Q: What does the study of a defect (r2SCAN+rVV10, against HSE06's band edges) give for a Na substitutional on Hg (Na_Hg) in Hg₂BeTe₃ (Cmc2₁, #36)?
A: The mid-gap defect formation energy in the most favourable chemical-potential limit is 0.32 eV.

Q: What does HSE06 with spin-orbit coupling where it matters, averaged at 300 K, over all directions give for InGa₃N₄ (Cm, #8)?
A: The average hole effective mass (HSE06) is 1.06 m_e.

Task: estimate the r²SCAN result for the (0001) face of BiCo₂O₆ (P-31m, #162).
Answer: surface energy σ 0.7 J/m^2

Task: estimate the r²SCAN result for a neutral Mg-site vacancy (V_Mg) in MgIrSb (F-43m, #216) (Mg-rich limit).
Answer: E_form 2.0 eV

As measured, Cu2HgGeTe4 (I-42m) has a density of 6.783 g/cm³ (stannite, 300 K, X-ray).
Q: What does r²SCAN give for stannite Cu2HgGeTe4 (I-42m)?
A: The ρ is 6.59 g/cm³, the E_compound − E_competing phases is 1 meV/atom, the crystal binding energy relative to isolated atoms is 2.80 eV atom⁻¹ and the DOS(EF) is 0.03 per eV per atom.

Task: estimate the r2SCAN+rVV10 result for KScS₂ (R-3m, #166).
Answer: modulus of rigidity 36 GPa and elastic modulus 89 GPa

Task: estimate the r²SCAN result for the (010) surface of Ni5(PO4)4 (P-1).
Answer: surface energy σ 0.6 J/m^2

Q: What does r²SCAN give for the (10-11) face of Hf₄AlC₃ (P6₃/mmc, #194)?
A: The surface energy σ is 2.3 J/m^2.

Q: What does r²SCAN give for the (110) face of Ti₄Ni₄Si₇ (I4/mmm, #139) (non-spin-polarized)?
A: The surface energy σ is 2.1 J/m^2.

Task: estimate the HSE result for Cu₂HgGeTe₃S (Cm, #8).
Answer: total magnetic moment per atom 0.0 μB/atom

Task: estimate the HSE result for Cu₂CdGeSe₃S (Cm, #8).
Answer: total magnetic moment per atom 0.0 μB/atom

Q: What does GGA-PBEsol give for the (130) face of Ti₃GaC (Cmcm, #63)?
A: The surface energy σ is 2.2 J/m^2.

Q: What does r²SCAN give for Hf₅MoSi₄ (P4/m, #83)?
A: The volume is 17 A^3/atom.

Task: estimate the r²SCAN result for interstitial F in IrO3 (R-3c) (remark: with one O atom pushed out of its site).
Answer: volume occupied by a single inserted F atom 19.7 Å³

Task: estimate the r²SCAN result for Ca3Fe3N5 (P-1).
Answer: modulus of rigidity 51 GPa and elastic modulus 132 GPa

Task: estimate the r²SCAN result for Nd2CoC (Immm).
Answer: B0 52 GPa

Experimentally, As2Te3 (C2/m) has a band gap of 1.0 eV (298 K).
Q: What does HSE give for beta′-As₂Te₃?
A: The theoretical band gap is 0.6 eV.

Task: estimate the DFT-LDA result for Bi3TeS6 (P21/m).
Answer: volume 24 A^3/atom

Task: estimate the r²SCAN result for the (103) face of HfNi₂Si₂ (I4/mmm, #139) (non-spin-polarized).
Answer: vacuum work function 4.5 eV

Task: estimate the r²SCAN result for Pd₃Tl₂Se₂ (R-3m, #166).
Answer: B0 54 GPa

Task: estimate the r²SCAN result for SrZn2As2 (P-3m1).
Answer: optical dielectric constant calculated with r2SCAN 10.72

Q: What does r²SCAN give for La₂GeH₂ (I4/mmm, #139)?
A: The volume is 19 A^3/atom.

Q: What does HSE06+MBD-FI (on r2SCAN+rVV10's structures) give for monoclinic NbTe₂ (scheme: MBD-FI, parts: layers)?
A: The interlayer binding energy (HSE06+MBD-FI) is 30.25 meV Å⁻².

Task: estimate the r²SCAN result for Cu₃Au₂ (I4/mmm, #139).
Answer: total magnetic moment per atom 0.0 μB/atom

Task: estimate the r2SCAN+rVV10 result for InAsSe (Cmcm, #63).
Answer: ΔEf -0.3 eV atom⁻¹

Task: estimate the r²SCAN result for Hf3MnRu4 (P4/mmm).
Answer: B0 201 GPa

Q: What does the study of adsorption in the RPA (on RPBE's orbitals and structures) give for the (001) surface of Sr4Pd3Ge (Pmm2)?
A: The energy of on-top CO relative to the most favourable alternative site in the random-phase approximation is 0.11 eV.

Task: estimate the r²SCAN result for Sr3P3N7 (P2/c).
Answer: volume 14 A^3/atom

Task: estimate the r²SCAN result for YMn2GeC (Cmcm).
Answer: B0 98 GPa

Measurements on Sr2TiO4 (I4/mmm) find a volume of 13.58 Å³/atom (diffraction).
Q: What does r²SCAN give for Ruddlesden-Popper Sr2TiO4 (I4/mmm)?
A: The volume is 14 A^3/atom.

Task: estimate the r²SCAN result for BaLa₂Ru (R-3m, #166) (remark: the magnetic order is undecided).
Answer: maximum local magnetic moment 0.13 μB, μ0M 0.01 T and magnitude of the spin polarisation of the Fermi-level density of states 42 %

Task: estimate the r²SCAN result for Mn₅Co₆Al (Cmmm, #65) (remark: 30% if the elements aren't told apart).
Answer: proportion of the equilibrium particle surface occupied by the dominant facet type 21 %